First-principles data

Task: estimate the rev-vdW-DF2 result for a (100) film of SnP (about 12 Å thick, with In for the outermost Sn).
Answer: E_vac − E_F 4.77 eV

Task: estimate the LDA result for Pb4SnSe5(100) [I4/mmm, tetragonal] (film thickness 4.3 Å).
Answer: surface energy γ 0.35 J m-2

Task: estimate the PBE result for AgBiMo2O8 [I-4, tetragonal].
Answer: electron effective mass 1.56 m₀

Task: estimate the r2SCAN result for the (110) surface of PtNiCuAl3 [P4mm] (4.2 Å film).
Answer: surface energy γ 1.33 J m-2

Task: estimate the PBE result for Ti2Pd3(001) [Cmcm, orthorhombic] (film thickness 4.6 Å) (remark: doubtful: the cells may differ in a second way, such as a distortion that only some of them made, so their differences needn't come from the stated change).
Answer: E_vac − E_F 4.07 eV

Task: estimate the r2SCAN result for HgZn3TeSe3 [Cm, monoclinic].
Answer: average bond length from Se to its 4 closest atoms 2.536 Å and average bond length from Te to its 4 closest atoms 2.643 Å

Q: What does LDA give for a 2D form of MnPtS4 [P2/m, monoclinic] (1-layer)?
A: The conduction band minimum below the vacuum level is 5.92 eV.

Q: What does r2SCAN give for Ni3Te2 [P2_1/m, monoclinic]?
A: The V/N is 17.3 Å³ per atom.
Measurements on Ni3Te2 (P21/m) find a volume of 17.41 Å³/atom (diffraction).

Q: What does PBE+D3(BJ) give for MoSeS [C2/m, monoclinic]?
A: The calculated largest spacing between adjacent energy levels near the Fermi level is 0.757 eV and the calculated energy gap between occupied and unoccupied states is 0.757 eV.
Experiment gives MoSeS (Janus 1H monolayer, P3m1) an optical gap of 1.75 eV (monolayer, 77 K, photoluminescence).

Q: What does PBE give for BaSi(001) [Cmcm, orthorhombic] (film thickness 4.1 Å)?
A: The E_vac − E_F is 2.22 eV.

Q: What does PBEsol give for BaCdPF [P4/nmm]?
A: The unit-cell edge length a is 4.304 Å and the c is 9.402 Å.
As measured, it has a = 4.33 Å (powder).

Task: estimate the PBEsol result for a neutral germanium-site vacancy (V_Ge) (site 1 of 2) in Ge3Si5 [Amm2, orthorhombic] (Ge-rich chemical potentials, 32 atoms per supercell, biaxial ε_∥ = +4.5% in (001)) (remark: doubtful).
Answer: formation energy 3.35 eV

Task: estimate the SevenNet-0 (machine-learned potential) result for Mg3ZnCdO5 [P2/m, monoclinic].
Answer: E_form -2.07 eV/atom

Task: estimate the PBEsol result for LiCaN(010) [Pnma, orthorhombic] (film thickness 5.4 Å).
Answer: surface energy γ 1.15 J m-2

Task: estimate the MACE-MPA-0 (machine-learned potential) result for a neutral arsenic-on-phosphorus antisite defect (As_P) (site 1 of 3) in Ga5AlP3As3 [P1, triclinic] (36-atom supercell, referenced to the pure elements).
Answer: formation energy 0.15 eV

Task: estimate the PET-OMat-S (machine-learned potential) result for gold substituting for nickel (Au_Ni) in CoNiSi4 [R-3m, rhombohedral] (substituted fraction x = 1/4).
Answer: substitutional energy 2.03 eV

Q: What does PBE give for titanium substituting for indium (Ti_In) in 3R-CuInO2 (substituted fraction x = 1/7)?
A: The unit-cell edge length a is 3.336 Å, the c is 17.52 Å, the avg. dopant–NN distance (6 neighbors) is 2.033 Å and the volume change per atom is -1.397 %.

Q: What does rSCAN give for a neutral nitrogen-site vacancy (V_N) (site 2 of 4) in α-Si3N4 [P31c, trigonal] (28-atom supercell, N-rich conditions) (remark: doubtful: it includes the strain energy of another functional's geometry)?
A: The formation energy is 6.36 eV.

Q: What does LAK give for a 2D form of 2H-CdI2 (4-layer slab)?
A: The electron effective mass is 0.48 m₀.

Task: estimate the PET-OMat-S (machine-learned potential) result for the (010) surface of Si2N2O [Cmc21] (5.5 Å film).
Answer: surface energy γ 2.03 J m-2

Task: estimate the PBE0@PBE result for arsenic substituting for selenium (As_Se) in a sheet of Al2TeSe (substituted fraction x = 1/9).
Answer: calculated largest spacing between adjacent energy levels near the Fermi level 1.419 eV, calculated energy gap between occupied and unoccupied states 1.404 eV, M_tot per cell 1 Bohr magnetons and highest spin magnetic moment among all atomic sites 0.181 Bohr magnetons

Task: estimate the PBE result for SrCd2As2(10-11) [P-3m1, trigonal] (film thickness 10.2 Å).
Answer: conduction band minimum below the vacuum level 3.19 eV

Task: estimate the PBEsol result for alpha-cristobalite SiO2(001) (film thickness 12.4 Å) (remark: doubtful: it includes the strain energy of another functional's geometry).
Answer: surface energy γ 1.99 J m-2
Measurements on SiO2 (amorphous) find a mean surface energy of 0.259 J/m² (296 K, surface enthalpy, dried precipitated silica gel, heat of solution calorimetry).

Task: estimate the PET-OMAD-S (machine-learned potential) result for GaAlNP [Pmc21].
Answer: Hill shear modulus 66.98 GPa, Hill-averaged Young's modulus 169.4 GPa, ν_H 0.265, estimated Vickers hardness (empirical correlation) 10.12 GPa, polycrystalline longitudinal elastic wave velocity v_l 7.303 km s⁻¹ and speed of sound (shear waves, polycrystal) 4.131 km s⁻¹

Q: What does LDA give for a neutral Li vacancy in LiTiPO5 [Pnma] (32-atom cell)?
A: The average outward breathing displacement of the defect's nearest neighbours is 0.097 Å and the largest atomic shift in the host crystal is 0.143 Å.

Q: What does PET-OMat-S (machine-learned potential) give for a neutral sodium-on-rubidium antisite defect (Na_Rb) in RbNaH2O2 [Pm, monoclinic] (48-atom supercell, referenced to the pure elements)?
A: The formation energy is 0.03 eV.

Task: estimate the LDA result for ThCr2Si2-type YIr2Si2(100) (film thickness 8.0 Å).
Answer: mean nearest-neighbour (NN) spacing 2.471 Å, film thickness measured between the outermost atomic centers 6.337 Å and separation of the closest pair of atoms 2.320 Å

Q: What does SevenNet-0 (machine-learned potential) give for potassium substituting for barium (K_Ba) in cubic BaSnO3 (substituted fraction x = 1/7)?
A: The substitutional energy is 3.83 eV.

Task: estimate the PBE result for a slab model of the (10-10) surface of Nb2C (≈8 Å thick, Nb → Ta substitution at the outermost Nb sites).
Answer: mean nearest-neighbour (NN) spacing 2.149 Å, thickness excluding van der Waals radii 6.738 Å and substituent–host nearest-neighbor distance in the film 2.098 Å

Q: What does PBE give for the (001) surface of GeSiO4 [C2] (19.0 Å film) (remark: doubtful: it includes the strain energy of another functional's geometry)?
A: The surface energy γ is 1.22 J m-2.

Task: estimate the PBEsol result for the (100) surface of Sc3CoC4 [Immm] (6.8 Å film).
Answer: DOS within ~0.2 eV of E_F 0.751 states/eV per atom

Q: What does PBEsol give for a slab model of the (100) surface of PdNi5 (slab thickness ca. 8 Å, Miller indices {110} in the underlying cubic lattice, Co substitution at the outermost Ni positions)?
A: The mean nearest-neighbour (NN) spacing is 2.383 Å, the thickness excluding van der Waals radii is 6.025 Å and the substituent–host nearest-neighbor distance in the film is 2.325 Å.